Simulation summary

1. Mn2GaAlSn2 intermetallic (space group #99): WC (remark: doubtful: the result may owe much to the strain of another method's geometry) total magnetic moment per atom 0.77 μB per atom
2. iron cobalt boride Fe5Co3B4 (space group #8), -1.6% isotropic strain within the (010) plane: DFT-LDA (remark: doubtful) total magnetic moment per atom 0.76 μB per atom
3. Fe3Pt2Ni3 intermetallic (space group #99), uniaxially strained by -4.5% along [110], zero transverse strain: DFT (PBEsol) total magnetic moment per atom 1.31 μB per atom
4. GdCo5 intermetallic (space group #191), [0001] axis strained uniaxially by -4.5%: LAK total magnetic moment per atom 2.57 μB per atom [experiment: unstrained GdCo5 (P6/mmm): saturation moment per atom = 0.2 μB]
5. Fe2AlB2 (space group Cmmm), -1.6% biaxial strain in the (001) plane: DFT (PBE) total magnetic moment per atom 0.54 μB per atom [experiment: unstrained Fe2AlB2 (orthorhombic Fe2AlB2 type, Cmmm): saturation moment per atom = 0.5 μB (powder, SQUID magnetometry)]
6. K2MoCl3Br3 (space group R3m), -1.5% uniaxial strain along [0001]: DFT (PBE) total magnetic moment per atom 0.22 μB per atom
7. Fe3Ni4 (space group C2/m), -1% biaxial strain in the (100) plane: WC total magnetic moment per atom 1.50 μB per atom
8. nickel vanadium antimonide Ni2VSb (space group #225), in the Ni2MnSb lattice: WC total magnetic moment per atom 0.40 μB per atom
9. FePtAuNi intermetallic (space group #47): DFT (PBE) total magnetic moment per atom 0.00 μB per atom
10. NiAs-type CrTe (space group #194), [1-100]–[0001] shear strain: +1.8%: DFT (PBE) total magnetic moment per atom 1.92 μB per atom [experiment: unstrained CrTe (P63/mmc): saturation moment per atom = 1.2 μB (extrapolated to 0 K)]
11. iron tungsten nitride FeWN2 (space group #187), [11-20]–[0001] shear strain: +1.5%: DFT (PBEsol) total magnetic moment per atom 0.00 μB per atom
12. silver iron oxide Ag5FeO4 (space group #41): r2SCAN meta-GGA total magnetic moment per atom 0.00 μB per atom
13. HfMoSe4 (space group P2/m), on the lattice of HfVSe4: DFT-LDA total magnetic moment per atom 0.00 μB per atom
14. FeCo2CSn (space group #123): DFT-LDA total magnetic moment per atom 0.00 μB per atom
15. LiNiP2O7 (space group #5): r2SCAN meta-GGA total magnetic moment per atom 0.09 μB per atom
16. PbFePO5 (space group #12): PBE+U total magnetic moment per atom 0.00 μB per atom